First-principles data

GaAlN2 [P3m1] by SevenNet-0 (machine-learned potential) -> elastic stiffness coefficient c$_{44}$ 90.75 GPa, ν$_{VRH}$ 0.276, empirically predicted hardness H$_V$ 14.89 GPa, v$_L$ (polycrystal) 8.287 km s⁻¹, transverse elastic wave velocity in the polycrystal 4.610 km s⁻¹, Debye characteristic temperature from elastic data 684.0 K
MgCd3S4 [P3m1] by MACE-MPA-0 (machine-learned potential) -> elastic stiffness coefficient c$_{44}$ 12.89 GPa
wurtzite zinc telluride [P6$_3$mc] by PET-MAD-S 1.6+D3(BJ) (machine-learned potential) -> elastic stiffness coefficient c$_{44}$ 20.02 GPa, ν$_{VRH}$ 0.290, v$_L$ (polycrystal) 3.780 km s⁻¹, transverse elastic wave velocity in the polycrystal 2.056 km s⁻¹, Debye characteristic temperature from elastic data 225.0 K [lab value: ZnTe (F-43m): Poisson's ratio = 0.3 (isotropic average of measured elastic constants), longitudinal speed of sound = 3.8 km/s (298 K); ZnTe (zincblende, F-43m): Debye temperature = 223 K (from elastic constants, low-temperature limit)]
Sn2CGe [R3m] by PET-MAD-S 1.6 (machine-learned potential) -> elastic stiffness coefficient c$_{44}$ 31.87 GPa
PbGe$_{15}$ [P3m1] by PET-OMat-S (machine-learned potential) -> elastic stiffness coefficient c$_{44}$ 29.36 GPa, ν$_{VRH}$ 0.231, v$_L$ (polycrystal) 4.208 km s⁻¹, transverse elastic wave velocity in the polycrystal 2.488 km s⁻¹, Debye characteristic temperature from elastic data 280.3 K
ErNbO2 [R-3m] by MACE-MPA-0 (machine-learned potential) -> elastic stiffness coefficient c$_{44}$ 131.3 GPa, ν$_{VRH}$ 0.317, v$_L$ (polycrystal) 6.398 km s⁻¹, transverse elastic wave velocity in the polycrystal 3.309 km s⁻¹, Debye characteristic temperature from elastic data 478.1 K
HfPtSi [F-43m] by PBE -> elastic stiffness coefficient c$_{44}$ 80.05 GPa, ν$_{VRH}$ 0.323, v$_L$ (polycrystal) 4.599 km s⁻¹, transverse elastic wave velocity in the polycrystal 2.351 km s⁻¹, Debye characteristic temperature from elastic data 293.9 K
ordered AlAs$_{0.75}$P$_{0.25}$ [P-43m] by SCAN -> elastic stiffness coefficient c$_{44}$ 60.45 GPa, ν$_{VRH}$ 0.256, empirically predicted hardness H$_V$ 6.905 GPa, v$_L$ (polycrystal) 6.400 km s⁻¹, transverse elastic wave velocity in the polycrystal 3.666 km s⁻¹, Debye characteristic temperature from elastic data 431.6 K
LaNi$_2$BO$_6$ [R32] by MACE-MPA-0 (machine-learned potential) (remark: doubtful: it relaxed to a cell whose proportions differ from the given one's by over 8%) -> elastic stiffness coefficient c$_{44}$ 23.44 GPa, ν$_{VRH}$ 0.363, v$_L$ (polycrystal) 5.723 km s⁻¹, transverse elastic wave velocity in the polycrystal 2.656 km s⁻¹, Debye characteristic temperature from elastic data 399.9 K
Sr$_2$Y$_2$CP$_2$ [P-6m2] by PET-MAD-S 1.6 (machine-learned potential) -> elastic stiffness coefficient c$_{44}$ 20.20 GPa
ordered In$_{0.5}$Ga$_{0.5}$As [P3m1] by vdW-DF2 (remark: doubtful) -> elastic stiffness coefficient c$_{44}$ 20.01 GPa, ν$_{VRH}$ 0.254, empirically predicted hardness H$_V$ 3.508 GPa, v$_L$ (polycrystal) 3.867 km s⁻¹, transverse elastic wave velocity in the polycrystal 2.221 km s⁻¹, Debye characteristic temperature from elastic data 237.8 K
VCrN$_2$ [P6$_3$/mmc] by PET-OMat-S (machine-learned potential) -> elastic stiffness coefficient c$_{44}$ 244.5 GPa, ν$_{VRH}$ 0.185, v$_L$ (polycrystal) 9.888 km s⁻¹, transverse elastic wave velocity in the polycrystal 6.146 km s⁻¹, Debye characteristic temperature from elastic data 992.2 K
KTiPI [R3m] by MACE-MPA-0 (machine-learned potential) -> elastic stiffness coefficient c$_{44}$ 13.66 GPa, ν$_{VRH}$ 0.290, v$_L$ (polycrystal) 4.030 km s⁻¹, transverse elastic wave velocity in the polycrystal 2.192 km s⁻¹, Debye characteristic temperature from elastic data 241.1 K
Fe$_3$Ni$_5$Zn$_2$ [P4/mmm] by PET-OMat-S (machine-learned potential) -> elastic stiffness coefficient c$_{44}$ 110.2 GPa
Sn$_2$PbSeTe$_2$ [P3m1] by LDA -> elastic stiffness coefficient c$_{44}$ 39.72 GPa, ν$_{VRH}$ 0.257, v$_L$ (polycrystal) 3.407 km s⁻¹, transverse elastic wave velocity in the polycrystal 1.948 km s⁻¹, Debye characteristic temperature from elastic data 208.9 K
Al$_2$NP [R-3m] by MACE-MPA-0 (machine-learned potential) -> elastic stiffness coefficient c$_{44}$ 72.90 GPa, ν$_{VRH}$ 0.361, v$_L$ (polycrystal) 6.842 km s⁻¹, transverse elastic wave velocity in the polycrystal 3.192 km s⁻¹, Debye characteristic temperature from elastic data 469.5 K
BaHfO$_2$S [P4/mmm] by CHGNet 0.3.0 (machine-learned potential) -> elastic stiffness coefficient c$_{44}$ 26.21 GPa, ν$_{VRH}$ 0.306, v$_L$ (polycrystal) 4.929 km s⁻¹, transverse elastic wave velocity in the polycrystal 2.604 km s⁻¹, Debye characteristic temperature from elastic data 328.4 K
Cu2MnHfS4 [I-42m] by MACE-MPA-0 (machine-learned potential) (remark: not the ground state) -> elastic stiffness coefficient c$_{44}$ 21.67 GPa, ν$_{VRH}$ 0.382, v$_L$ (polycrystal) 4.378 km s⁻¹, transverse elastic wave velocity in the polycrystal 1.915 km s⁻¹, Debye characteristic temperature from elastic data 234.8 K
TiAlN$_2$ [P3m1] by PET-OMat-S (machine-learned potential) -> elastic stiffness coefficient c$_{44}$ 73.23 GPa
HfMoCN [P3m1] by MACE-MPA-0 (machine-learned potential) -> elastic stiffness coefficient c$_{44}$ 45.11 GPa, ν$_{VRH}$ 0.337, v$_L$ (polycrystal) 5.916 km s⁻¹, transverse elastic wave velocity in the polycrystal 2.932 km s⁻¹, Debye characteristic temperature from elastic data 436.1 K
In3P2Sb [P3m1] by LDA -> elastic stiffness coefficient c$_{44}$ 24.38 GPa, ν$_{VRH}$ 0.301, empirically predicted hardness H$_V$ 4.127 GPa, v$_L$ (polycrystal) 4.265 km s⁻¹, transverse elastic wave velocity in the polycrystal 2.275 km s⁻¹, Debye characteristic temperature from elastic data 250.1 K
Nb$_5$Al$_2$C$_3$ [R-3m] by SevenNet-l3i5 (machine-learned potential) -> elastic stiffness coefficient c$_{44}$ 80.88 GPa
ordered Cd$_{0.5}$Zn$_{0.5}$Se [P3m1] by PET-OMAD-S (machine-learned potential) -> elastic stiffness coefficient c$_{44}$ 17.44 GPa, ν$_{VRH}$ 0.341, v$_L$ (polycrystal) 3.840 km s⁻¹, transverse elastic wave velocity in the polycrystal 1.887 km s⁻¹, Debye characteristic temperature from elastic data 215.2 K
LaAgNi [P-6m2] by vdW-DF -> elastic stiffness coefficient c$_{44}$ 21.53 GPa